Computed values

Calculations on Ga4In2PAs5 (space group No. 156) with DFT (r2SCAN) yield a lowest optical phonon at the zone centre (negative if imaginary) of 35.61 cm⁻¹.
Calculations on Pd3CaB (space group No. 99) with rev-vdW-DF2 yield a density of states within about 0.2 eV of the Fermi level of 0.372 states/eV per atom.
Calculations on Fe2MnSi (space group No. 225) (uniaxial strain ∥ [001]: -0.75%) with DFT (r2SCAN) yield a net magnetic moment of 0.8 μB/atom. In the lab, unstrained Fe2MnSi (Fm-3m) shows a saturation moment per atom of 0.65 μB (magnetization).
With BEEF-vdW, we obtain for NiBiTe (space group P3m1) a volume of 25 Å³/atom.
With DFT-LDA, we obtain for Zn2SrP (space group No. 119) (keeping the SrAu2P lattice) a calculated band gap of 0.0 eV.
Calculations on chalcopyrite ZnGeP2 (applied [100]–[001] shear of +1.12%) with DFT (r2SCAN) yield a static dielectric constant of 12. Measurements on unstrained ZnGeP2 (chalcopyrite, I-42d) find a static permittivity of 11.48.
With hybrid DFT (HSE06), we obtain for Sn3CoY2 (space group No. 8) a density of states within about 0.2 eV of the Fermi level of 0.435 states/eV per atom.
With hybrid DFT (HSE06), we obtain for In2Zn3O6 (space group No. 160) a calculated band gap of 2.2 eV. When In2Zn3O6 (lamellar, wurtzite-type ZnO slabs interspersed with InO3 lamella, R-3m) is measured, the band gap is 2.6 eV.
With PET-MAD-S 1.6 (machine-learned potential), we obtain for AgPt2Sc (space group No. 139) (remark: without LO-TO splitting) a highest zone-center phonon frequency of 231 cm-1.
Calculations on Li6PO5I (space group No. 216) with DFT-LDA yield a volume of 11 Å³/atom.
With DFT (PBEsol), we obtain for Cr6O (space group P-31m) a volume of 11 Å³/atom.
Calculations on PdNiLa2 (space group No. 123) with DFT (PBEsol) yield a lowest optical phonon at the zone centre (negative if imaginary) of 38.48 cm⁻¹.